wurtzite ZnO [P63mc], N on O's site next to a vacancy of Zn | r2SCAN meta-GGA (remark: N_O–v_Zn can rearrange into a lower defect) | binding energy E<sub>b</sub> (energy cost of separating the pair) for (N<sub>O</sub>-V<sub>Zn</sub>) (q = +1) formed from N<sub>O</sub> (q = +1) + V<sub>Zn</sub> (q = 0): 2.24 eV | binding energy E<sub>b</sub> (energy cost of separating the pair) for (N<sub>O</sub>-V<sub>Zn</sub>) (q = -2) formed from N<sub>O</sub> (q = 0) + V<sub>Zn</sub> (q = -2): 0.52 eV
Ba0.905Pb0.095TiO3 [P4mm], random alloy | r2SCAN meta-GGA (remark: The cell didn't keep the structure that is given, since the atoms of one kind of site moved 0.10 Å together, so its values are those of a distorted form) | mean Ba–O bond distance in the given structure: 2.84 Å | mean Pb–O bond distance in the given structure: 2.85 Å
lithium tantalate [Pnma, no. 62], titanium at the tantalum position (Ti<sub>Ta</sub>) | HSE06 hybrid DFT (remark: further charges may be stable) | (1+/1-) CTL above the VBM: 0.90 eV | (1+/1-) CTL below the CBM: 3.35 eV
zincblende GeSi, fluorine–oxygen complex (F<sub>i</sub>–O<sub>i</sub>), an ordered alloy | HSE06 hybrid DFT (remark: F_i(+1) can rearrange into a lower defect; F_i can rearrange into a lower defect) | binding energy E<sub>b</sub> (energy cost of separating the pair) for Fermi energy at the valence band edge: 0.71 eV
copper(II) selenate (120) [P2<sub>1</sub>/m, no. 11], O termination above O | r2SCAN meta-GGA | magnetic moment within the atomic spheres of the uppermost Cu atoms: 0.66 Bohr magnetons
Ga<sub>2</sub>HfRu<sub>3</sub> (11-20) [P-3m1, no. 164], Ga2HfRu3 termination above Ga2HfRu3 | r2SCAN meta-GGA | WF: 4.57 eV
Se<sub>3</sub>TeZn<sub>4</sub> [P-43m, no. 215], nitrogen at the selenium position (N<sub>Se</sub>), in the growth that favours it most | r2SCAN+rVV10 with HSE06 band edges | defect formation energy ΔH<sub>D</sub>,q (q = +1, E<sub>F</sub> = E<sub>V</sub>): 3.31 eV | defect formation energy ΔH<sub>D</sub>,q (q = 0, E<sub>F</sub> = E<sub>V</sub>): 2.53 eV | defect formation energy ΔH<sub>D</sub>,q (q = -1, E<sub>F</sub> = E<sub>V</sub>): 2.63 eV
Na<sub>2</sub>O<sub>8</sub>P<sub>2</sub>V (010) [P2<sub>1</sub>/c, no. 14], O termination above Na | r2SCAN+U | surface energy γ: 0.40 J m-2
beta-TeO2 [Pbca], interstitial O | HSE06 hybrid DFT (remark: further charges may be stable) | (0/2-) CTL above the VBM: 1.95 eV | (0/2-) CTL below the CBM: 1.34 eV
beta-Sr2SiO4 [P21/c], Fe on Sr's site, site 4e at 0.31 0.16 0.08 | r2SCAN with HSE06 band edges | (2+/1+) CTL above the VBM: 1.01 eV | (2+/1+) CTL below the CBM: 5.33 eV | (1+/0) CTL above the VBM: 2.10 eV | donor ionization energy (1+/0): 4.24 eV | acceptor ionization energy (0/1-): 4.19 eV | (0/1-) CTL below the CBM: 2.15 eV
CrIr<sub>3</sub> (110) [Pm-3m, no. 221], half a plane of Ir termination above CrIr | r2SCAN meta-GGA | surface relaxation Δz of the outer Ir atoms (relative to the slab center, outward positive): -0.15 Å
γ-calcium orthogermanate (110), GeO termination above 2 O and O, from the bulk band edges | r2SCAN meta-GGA | electron affinity: 2.34 eV
Hf<sub>3</sub>O<sub>8</sub>Ti [I-42m, no. 121], nickel at the hafnium position (Ni<sub>Hf</sub>), site 4d at 0 0.5 0.25 | r2SCAN with HSE06 band edges | full width at half maximum of the emission band at 300 K for electron capture at charge -1: 0.66 eV
ilmenite LN, tungsten at the niobium position (W<sub>Nb</sub>) | DD-RSH-CAM (remark: further charges may be stable) | (1+/1-) CTL above the VBM: 5.12 eV | (1+/1-) CTL below the CBM: 1.72 eV | (1-/3-) CTL above the VBM: 5.87 eV | (1-/3-) CTL below the CBM: 0.98 eV
chalcopyrite copper gallium disulfide [I-42d, no. 122], copper-site vacancy (V<sub>Cu</sub>) | HSE06 hybrid DFT | acceptor ionization energy (0/1-): 0.09 eV | (0/1-) CTL below the CBM: 2.05 eV
Co<sub>2</sub>GaZn (112) [I4/mmm, no. 139], Co2GaZn termination above Co2GaZn | r2SCAN meta-GGA | WF: 4.53 eV
AlF3 [Cmcm], Be on Al's site, site 4a at 0 0 0 | r2SCAN with HSE06 band edges (remark: further charges may be stable) | unpaired-spin count for q = 0: 1 | unpaired-spin count for q = -1: 0.00
CdMg<sub>2</sub>S<sub>2</sub>Se [Cmc2<sub>1</sub>, no. 36], nitrogen at the selenium position (N<sub>Se</sub>) | r2SCAN+rVV10 with HSE06 band edges | full width at half maximum of the emission band at 300 K for electron capture at charge 0: 0.48 eV
L1₂-ordered AgPt<sub>3</sub> (110), half a plane of Pt termination above PtAg | r2SCAN meta-GGA | surface relaxation Δz of the outer Pt atoms (relative to the slab center, outward positive): -0.29 Å
SiSe2 [I4/mcm], Si on Se's site | HSE06 hybrid DFT (remark: further charges may be stable) | acceptor ionization energy (0/1-): 1.73 eV | (0/1-) CTL below the CBM: 0.77 eV
CrCu<sub>2</sub>Se<sub>4</sub> [P-42m, no. 111] | HSE06 hybrid DFT | calculated monolayer bandgap E<sub>g</sub>: 0.97 eV
orthorhombic copper cadmium germanium selenide, magnesium at the copper position (Mg<sub>Cu</sub>) | r2SCAN with HSE06 band edges | (1+/0) CTL above the VBM: 0.93 eV | donor ionization energy (1+/0): 0.01 eV
O<sub>6</sub>SbScSr<sub>2</sub> [P2<sub>1</sub>/c, no. 14], cobalt at the scandium position (Co<sub>Sc</sub>) | r2SCAN with HSE06 band edges (remark: further charges may be stable) | ZPL position for electron capture by a center of charge 0: 3.42 eV | relaxation energy E<sub>rel</sub> (electron capture, initial charge 0): 0.77 eV | mean phonon energy E<sub>ph</sub> for capture of an electron by the 0 charge state: 73 meV | lower bound to the Huang-Rhys S factor for electron capture at a centre in charge state 0: 10.6 | classical electron capture barrier ΔE<sub>b</sub> (initial charge 0): 2.27 eV | PL peak position for radiative electron capture by the 0 charge state: 2.65 eV
rutile stannic oxide [P4<sub>2</sub>/mnm, no. 136], niobium–vacancy complex (Nb<sub>Sn</sub>–V<sub>Sn</sub>) | PBE0 (remark: Nb_Sn–v_Sn(+1) can rearrange into a lower defect; the host may rearrange around Nb_Sn–v_Sn(+1); the host may rearrange around Nb_Sn–v_Sn(0); Nb_Sn–v_Sn can rearrange into a lower defect) | (1+/0) CTL above the VBM: 1.71 eV
antimony triselenide (20-1) [C2/m, no. 12], SbSe termination above Se and Sb, from the bulk band edges | HSE06 hybrid DFT | VBM depth below vacuum: 4.86 eV [observed: Sb2Se3 (orthorhombic, Pbnm setting, Pnma): ionisation energy 5.13 eV ((100) face, XPS valence band edge and secondary electron cut-off)]
ZnGe<sub>0.75</sub>Si<sub>0.25</sub>P<sub>2</sub> [I-42d, no. 122], random alloy | r2SCAN meta-GGA | mean nearest-neighbour Ge–P distance: 2.33 Å | mean nearest-neighbour Si–P distance: 2.27 Å
AlIn<sub>3</sub>P<sub>4</sub> [P-43m, no. 215], tin at the indium position (Sn<sub>In</sub>), in the growth that favours it most | r2SCAN with HSE06 band edges | defect formation energy ΔH<sub>D</sub>,q (q = +1, E<sub>F</sub> = E<sub>V</sub>): -0.97 eV | defect formation energy ΔH<sub>D</sub>,q (q = 0, E<sub>F</sub> = E<sub>V</sub>): 1.02 eV
α-cristobalite SiO2 [P41212], (101) surface, ending in O over SiO | r2SCAN meta-GGA | γ<sub>avg</sub>: 1.19 J m-2 | empty surface state depth below E<sub>C</sub>: 1.35 eV | mean direction-averaged surface stress (tensile positive): 0.3 N/m [observed: SiO2 (phase not stated): mean surface energy 0.3 J/m²]
WC-type tantalum mononitride [P-6m2, no. 187], diffusion of tantalum-site silicon via tantalum vacancies | r2SCAN meta-GGA | migration barrier in the (0 0 1) plane: 3.85 eV | migration barrier ΔE<sub>m</sub> in all three dimensions (upper limit): 4.61 eV
BaGeIrSr [R3m, no. 160] | r2SCAN+rVV10 | minimum iridium–germanium bond distance d<sub>min</sub>: 2.49 Å | minimum strontium–germanium bond distance d<sub>min</sub>: 3.21 Å | minimum barium–iridium bond distance d<sub>min</sub>: 3.31 Å
Cu<sub>3</sub>PS<sub>2</sub>Se<sub>2</sub> (110) [Pmn2<sub>1</sub>, no. 31], Cu termination above Se | r2SCAN meta-GGA | surface relaxation Δz of the outer Cu atoms (relative to the slab center, outward positive): -0.76 Å
O<sub>4</sub>RuY (001) [P2<sub>1</sub>/c, no. 14], O termination above Y | r2SCAN meta-GGA | surface energy γ: 1.24 J m-2